Computed values

Calculations on a 2D sheet of ordered W₀.₅Mo₀.₅S₂ (Pmma) (2 layers) with PBE+D3(BJ) yield a computed band gap of 1.20 eV. When W0.5Mo0.5S2 (alloy, P63/mmc) is measured, the optical gap is 1.87 eV (1 layer, reflectance contrast at room temperature).